Compound & Symmetry & Case & Functional & Remark & Result & measured \\
\hline
MgGa3 & Pm-3m & on the lattice of LuGa3 & GGA-PBEsol & - & density of states within about 0.2 eV of the Fermi level 0.350 states/eV per atom; mean Fermi velocity 12.34 10⁵ m/s; shear modulus (Hill average) 15.70 GPa; Young's modulus (Hill average) 43.35 GPa; elastic constant C11 78.97 GPa; elastic constant C12 51.19 GPa & - \\
MnTe & P6$_{3}$/mmc & (11$\bar{2}$0) plane strained biaxially by +1.5%, remaining dimensions unchanged & DFT-LDA & doubtful & density of states within about 0.2 eV of the Fermi level 0.180 states/eV per atom & - \\
PdSeO$_{3}$ & - & two-dimensional (2D) nanosheet, +3% in-plane biaxial strain & HSE & - & calculated smallest direct gap 3.347 eV & - \\
Ca$_{3}$AsSb & Pmm2 & (001)-plane biaxial strain: +2% & vdW-DF-cx & - & energy relative to the unstrained cell 5.812 meV/atom; mean in-plane stress, positive in tension 1.284 GPa & - \\
Ru2Nb3N5 & R-3m & - & r2SCAN+D3(BJ)-ATM & doubtful: it includes the strain energy of another functional's geometry & formation energy -0.5 eV/atom & - \\
Nb$_{3}$N$_{2}$ & R$\bar{3}$m & - & PET-MAD-S 1.6 (machine-learned potential) & - & volume 13 Å³/atom & - \\
Ti2SiGe & Pmmm & -2% uniaxial strain along [001] & MACE-MPA-0 (machine-learned potential) & - & volume 15 Å³/atom & - \\
AuPt & P$\bar{6}$m2 & - & DFT-LDA & doubtful & density of states within about 0.2 eV of the Fermi level 0.511 states/eV per atom & - \\
Zn$_{3}$HgSe$_{4}$ & P3m1 & - & PET-OMAD-S (machine-learned potential) & without LO-TO splitting & highest zone-center phonon 231 cm-1 & - \\
BiInCs$_{2}$BrCl$_{5}$ & I4mm & -2.25% uniaxial deformation along [001] & PET-OMat-S (machine-learned potential) & - & energy relative to the unstrained cell 1.659 meV/atom; uniaxial stress, positive in tension -0.648 GPa & - \\
stannite InZn$_{2}$CuSe$_{4}$ & - & - & PET-OMat-S (machine-learned potential) & - & volume 24 Å³/atom & - \\
SnGeSb4S8 & Cm & - & GGA-PBE & - & electron effective mass 0.18 m_e & - \\
SnSi5Ge6 & Cm & +0.5% uniaxial strain along [010] & rev-vdW-DF2 & - & hole mass (harmonic mean over directions) 0.125 m_e & - \\
Bi$_{2}$TiS$_{6}$ & Fdd2 & (001) plane strained biaxially by +1.5%, remaining dimensions unchanged & GGA-PBE & - & energy relative to the unstrained cell 0.705 meV/atom; mean in-plane stress, positive in tension 0.206 GPa & - \\
CdFe2Al2O7 & C2/c & - & PBE+U & - & largest spin moment on one atom 4.200 μB & - \\
AlSc$_{6}$YN$_{8}$ & C2/m & - & PET-OMAD-S (machine-learned potential) & - & volume 11 Å³/atom & - \\
brownmillerite-type In$_{2}$Sr$_{2}$O$_{5}$ & - & - & MACE-MPA-0 (machine-learned potential) & - & volume 16 Å³/atom & volume = 15.46 Å³/atom (diffraction) \\
SnSSe & - & two-dimensional (2D) nanosheet, cell parameters taken from PtSSe & GGA-PBEsol & - & lowest optical phonon at the zone centre (negative if imaginary) 137.5 cm⁻¹ & - \\
VBiAl2O6 & R3 & - & DFT-LDA & - & volume 10 Å³/atom & - \\
Pb2SSe & P4/mmm & - & MACE-MPA-0 (machine-learned potential) & - & volume 29 Å³/atom & - \\
NbO$_{2}$ & - & two-dimensional (2D) nanosheet & GGA-PBEsol & - & density of states within about 0.2 eV of the Fermi level 0.772 states/eV per atom & - \\
CaF2 & P42/mnm & - & GGA-PBEsol & - & energy relative to the fluorite structure 63.63 meV/atom & - \\
Al$_{2}$LuLaO$_{6}$ & I$\bar{4}$2m & +1.2% uniaxial deformation along [001] & r²SCAN & - & calculated smallest direct gap 4.296 eV & - \\
Zr$_{2}$TaBa$_{3}$O$_{9}$ & P4/mmm & - & MACE-MPA-0 (machine-learned potential) & - & volume 15 Å³/atom & - \\
CrSBr & Pmmn & under 6 GPa & rev-vdW-DF2 & - & magnetic moment 1.0 μB/atom & CrSBr (orthorhombic layered van der Waals, Pmmn) at ambient pressure: saturation moment per atom = 0.9167 μB (single crystal, in a saturating field, magnetization) \\
β-BeO & - & (001)-plane biaxial strain: -2% & PBEsol+D3 & - & volume 7 Å³/atom & unstrained BeO (P42/mnm): volume = 6.97 Å³/atom (diffraction) \\
YSc$_{2}$N$_{3}$ & Immm & - & MACE-MPA-0 (machine-learned potential) & - & shear modulus (Hill average) 144.2 GPa; Young's modulus (Hill average) 344.6 GPa & - \\
rock salt VN & Fm$\bar{3}$m & - & SCAN & - & density of states within about 0.2 eV of the Fermi level 0.796 states/eV per atom; mean Fermi velocity 4.474 10⁵ m/s & - \\
V2WCN2 & Amm2 & +1.5% biaxial strain in the (001) plane & PET-OMat-S (machine-learned potential) & - & volume 10 Å³/atom & - \\
SnSi$_{3}$CGe$_{3}$ & Cm & +2.4% uniaxial deformation along [001] & r2SCAN+rVV10 & - & calculated band gap 0.0 eV & - \\
A-La$_{2}$O$_{3}$ & - & (11$\bar{2}$0) plane strained biaxially by -4.5%, remaining dimensions unchanged & GGA-PBEsol & - & mean distance to the nearest neighbour 2.343 Å; shortest distance from La to its first shell of neighbours 2.295 Å; longest distance from La to its first shell of neighbours 2.631 Å & - \\
Sr2TiMnO6 & Fm-3m & +5.4% shear strain between [001] and [110] & DFT-LDA & - & magnetic moment 0.3 μB/atom & - \\